{"formula": "PtTiHfS6", "sg": "P3m1, trigonal", "xc": "rVV10", "C33 [GPa]": 41.35, "C44 [GPa]": 13.62, "Poisson's ratio ν_H in the Hill approximation": 0.240}
{"formula": "Ta", "sg": "Im-3m", "xc": "DFT-PBEsol", "atomic volume [A^3/atom]": 17.6, "expt.": "volume 18.06 Å³/atom (diffraction)"}
{"formula": "NiRhMo", "sg": "P63/mmc, hexagonal", "xc": "WC", "total magnetic moment per atom [μB per atom]": 0.23}
{"formula": "Al2Ta3", "sg": "P4/mbm, tetragonal", "xc": "EAM (force field)", "atomic volume [A^3/atom]": 17.5}
{"formula": "Zr4TiGa", "sg": "P4/mmm", "xc": "hybrid DFT (HSE06)", "bulk modulus B_0 [GPa]": 103}
{"formula": "ordered HgSe0.75Te0.25", "sg": "R3m, rhombohedral", "case": "biaxially strained by -2.4% in the (11-20) plane", "xc": "DFT (r2SCAN)", "ε_⊥ (normal to the (11-20) plane) [%]": 2.513}
{"formula": "PbSc2S4", "sg": "R-3m, rhombohedral", "xc": "r2SCAN+D3(BJ)", "atomic volume [A^3/atom]": 25.5, "expt.": "PbSc2S4 (Pnma): volume 21.40 Å³/atom (diffraction)"}
{"formula": "Sc6In3P2N", "sg": "C2/m", "xc": "DFT (LDA)", "remark": "doubtful: it includes the strain energy of another functional's geometry", "formation enthalpy [eV atom⁻¹]": -1.13}
{"formula": "Hg3PI3", "sg": "Pm", "xc": "DFT (LDA)", "remark": "doubtful: it includes the strain energy of another functional's geometry", "formation enthalpy [eV atom⁻¹]": -0.37}
{"formula": "TaCuAg2Te4", "sg": "P-42m, tetragonal", "xc": "SevenNet-l3i5 (machine-learned potential)", "remark": "without LO-TO splitting", "highest Γ-point phonon frequency [cm⁻¹]": 190}
{"formula": "WPtCaO6", "sg": "P312, trigonal", "xc": "DFT (r2SCAN)", "softest optical mode frequency at q = 0 (negative if unstable) [cm⁻¹]": 103.4}
{"formula": "Hg3AsClI2", "sg": "Pm, monoclinic", "xc": "DFT (r2SCAN)", "softest optical mode frequency at q = 0 (negative if unstable) [cm⁻¹]": 21.05}
{"formula": "orthorhombic CuGeO3", "sg": "Pmma", "case": "-0.5% uniaxial strain along [010]", "xc": "TPSSh", "remark": "not the ground state", "calculated bandgap energy [eV]": 1.91, "expt.": "unstrained CuGeO3 (orthorhombic chain germanate, Pmma): band gap 3.5 eV (optical absorption)"}
{"formula": "Li2RbCs3P2", "sg": "Pm, monoclinic", "xc": "hybrid DFT (HSE06)", "calculated bandgap energy [eV]": 1.60}
{"formula": "Zr2CrN", "sg": "R-3m", "xc": "DFT (r2SCAN)", "atomic volume [A^3/atom]": 16.8}
{"formula": "SeTe2", "sg": "P1, triclinic", "case": "biaxially strained by +0.5% in the (001) plane", "xc": "DFT (LDA)", "elastic strain energy [meV per atom]": 0.518, "mean biaxial stress (tension positive) [GPa]": 0.559}
{"formula": "RuMoNb", "sg": "P4/nmm, tetragonal", "xc": "SevenNet-l3i5 (machine-learned potential)", "G_Hill [GPa]": 41.39, "E_Hill [GPa]": 116.8, "C11 [GPa]": 251.8, "C12 [GPa]": 211.4, "C13 [GPa]": 194.9, "C33 [GPa]": 277.2}
{"formula": "Cd3SrS4", "sg": "P4/mmm, tetragonal", "xc": "r2SCAN+D3(BJ)", "effective mass of electrons [m0]": 0.22}
{"formula": "AuLi2Ge", "sg": "F-43m, cubic", "xc": "hybrid DFT (HSE06)", "near-Fermi-level density of states (DOS, window half-width ≈ 0.2 eV) [states/eV per atom]": 0.222, "average v_F [10⁵ m/s]": 11.32}
{"formula": "FeCo2Ga", "sg": "Fm-3m", "xc": "PET-OMat-S (machine-learned potential)", "remark": "without LO-TO splitting", "highest Γ-point phonon frequency [cm⁻¹]": 252}
{"formula": "Mo2IrNi", "sg": "P4/mmm", "xc": "DFT (LDA)", "near-Fermi-level density of states (DOS, window half-width ≈ 0.2 eV) [states/eV per atom]": 0.729, "average v_F [10⁵ m/s]": 4.084}
{"formula": "InAlPSb", "sg": "R3m", "xc": "PET-MAD-S 1.6 (machine-learned potential)", "formation enthalpy [eV atom⁻¹]": -0.27}
{"formula": "SnCdNaKS4", "sg": "I-4, tetragonal", "xc": "DFT (r2SCAN)", "remark": "doubtful: the cell and its end members may not have kept one structure", "K2CdSnS4–Na2CdSnS4 mixing energy (I-4 endmembers as reference) [meV per atom]": -16.59}
{"formula": "Si4C3Ge", "sg": "P-43m, cubic", "case": "under biaxial strain of +3% in the (001) plane, other dimensions fixed", "xc": "MS-PBEl", "elastic strain energy [meV per atom]": 25.40, "mean biaxial stress (tension positive) [GPa]": 10.28}
{"formula": "ordered CdS0.25Se0.75", "sg": "I-42m, tetragonal", "xc": "DFT (r2SCAN)", "atomic volume [A^3/atom]": 27.9}
{"formula": "ordered In0.25Al0.75N", "sg": "Amm2, orthorhombic", "case": "-2.4% uniaxial strain parallel to [100]", "xc": "hybrid DFT (HSE06)", "calculated direct band gap [eV]": 3.086}
{"formula": "Ni4PdCo", "sg": "P3m1, trigonal", "xc": "r2SCAN+rVV10", "total magnetic moment per atom [μB per atom]": 0.86}
{"formula": "KHO", "sg": "P21, monoclinic", "xc": "DD-RSH-CAM", "calculated bandgap energy [eV]": 8.57}
{"formula": "IrVO4", "sg": "Cmmm, orthorhombic", "xc": "DFT-PBEsol", "softest optical mode frequency at q = 0 (negative if unstable) [cm⁻¹]": -64.02}
{"formula": "ZrGaTl2", "sg": "I4/mmm", "xc": "DFT (r2SCAN)", "lattice parameter along the a axis [angstrom]": 4.176, "unit-cell parameter c [angstrom]": 10.04, "density [g cm⁻³]": 10.80, "avg. NN distance r_NN [angstrom]": 2.953}
{"formula": "Sr2SiO4", "sg": "P21/m, monoclinic", "xc": "DFT-PBEsol", "mean electronic dielectric constant ε_∞": 3.168, "long-wavelength index of refraction (isotropic average)": 1.780, "expt.": "Sr2SiO4 (monoclinic, P21/c): refractive index 1.758 (at 589 nm, greatest principal value)"}
{"formula": "AgNaS", "sg": "P4/nmm, tetragonal", "xc": "mBEEF", "remark": "doubtful: the cell isn't fully relaxed", "formation enthalpy [eV atom⁻¹]": -0.69}